{"compound": "tetragonal Na-Al-Pb compound NaAlPb", "space_group": "P4/nmm, no. 129", "method": "LAK", "calculated bandgap energy [eV]": 0.00}
{"compound": "Nb3Rh", "space_group": "Pm-3n", "system": "+3% uniaxial strain along [110]", "method": "LAK", "calculated bandgap energy [eV]": 0.00, "observed": "unstrained Nb3Rh (A15, Pm-3n): band gap 0 eV (a metal, no gap)"}
{"compound": "trigonal CoRuNiSi6 (cobalt ruthenium nickel silicide)", "space_group": "P3m1, no. 156", "method": "LDA", "density of states within about 0.2 eV of the Fermi energy [states/eV per atom]": 0.363}
{"compound": "trigonal B3Al3N5P", "space_group": "P3m1, no. 156", "method": "rev-vdW-DF2", "directional harmonic mean hole mass ⟨1/m_h*⟩⁻¹ [m₀]": 0.381}
{"compound": "Ga3InSb4", "space_group": "P-43m", "method": "GGA-PBEsol", "calculated density [g/cm³]": 5.598, "average distance from each atom to its closest neighbor [angstrom]": 2.680, "unit cell dimension a [angstrom]": 6.219, "average distance from the Sb site to its 4 nearest neighbors [angstrom]": 2.694}
{"compound": "rhombohedral NaYSeTe", "space_group": "R3m, no. 160", "method": "GGA-PBEsol", "volume [Å³/atom]": 27.7}
{"compound": "monoclinic BiSbS3", "space_group": "C2, no. 5", "system": "ε_biax = +3.6% in the (100) plane, all other strains zero", "method": "r²SCAN", "directional harmonic mean hole mass ⟨1/m_h*⟩⁻¹ [m₀]": 1.196}
{"compound": "wurtzite SiC", "system": "starting from the wurtzite structure", "method": "PET-MAD-S 1.6 (machine-learned potential)", "energy difference ΔE with respect to the P3m1 phase [meV per atom]": 9.77}
{"compound": "orthorhombic SrPbTi2O6 (strontium lead titanium oxide)", "space_group": "Pmm2, no. 25", "system": "applied [001]–[100] shear of +1.5%", "method": "r²SCAN", "static k value": 91.2, "observed": "unstrained SrPbTi2O6 (alloy, P4mm): static permittivity 813 (298 K, dielectric measurement at 100 Hz)"}
{"compound": "rhombohedral LaFeO3 (lanthanum iron oxide)", "space_group": "R-3c, no. 167", "system": "pressure: 4 GPa", "method": "GGA-PBEsol", "density of states within about 0.2 eV of the Fermi energy [states/eV per atom]": 0.540, "spin polarization near E_F [%]": -65.03, "highest spin magnetic moment among all atomic sites [μ_B]": 2.442, "observed": "LaFeO3 (Pnma) at ambient pressure: ordered moment 3.77 μB (powder, for Fe, time-of-flight neutron diffraction)"}
{"compound": "monoclinic Cs2K2NCl", "space_group": "Pm, no. 6", "method": "GGA-PBEsol", "remark": "doubtful: the cells may differ in a second way, such as a distortion that only some of them made, so their differences needn't come from the stated change", "volume [Å³/atom]": 38.5}
{"compound": "trigonal ordered CuIn0.5Al0.5O2", "space_group": "P-3m1, no. 164", "method": "r²SCAN", "calculated lowest direct bandgap [eV]": 1.858}
{"compound": "orthorhombic ordered Mg0.75Cd0.125Zn0.125Se", "space_group": "Cmmm, no. 65", "system": "(100)-plane biaxial strain: +0.5%", "method": "LDA", "longest Zn–neighbour distance in the first coordination sphere [angstrom]": 2.705, "out-of-plane strain ε_⊥ for the (100) orientation [%]": -0.300}
{"compound": "hexagonal TaTiN2 (tantalum titanium nitride)", "space_group": "P-6, no. 174", "system": "(0001)-plane biaxial strain: +0.75%", "method": "GGA-PBEsol", "density of states within about 0.4 eV of the Fermi energy [states/eV per atom]": 0.361, "strain energy E_s [meV per atom]": 2.283, "mean in-plane normal stress in the tension-positive convention [GPa]": 4.545}
{"compound": "monoclinic ordered TaW0.5Mo1.5C3", "space_group": "Cm, no. 8", "system": "[001] axis strained uniaxially by +3%", "method": "PET-OMat-S (machine-learned potential)", "volume [Å³/atom]": 10.9}
{"compound": "monoclinic ordered YSc1.5In0.5N3", "space_group": "Cm, no. 8", "system": "(001)-plane biaxial strain: -2.4%", "method": "SevenNet-0 (machine-learned potential)", "strain energy E_s [meV per atom]": 16.05, "mean in-plane normal stress in the tension-positive convention [GPa]": -8.480}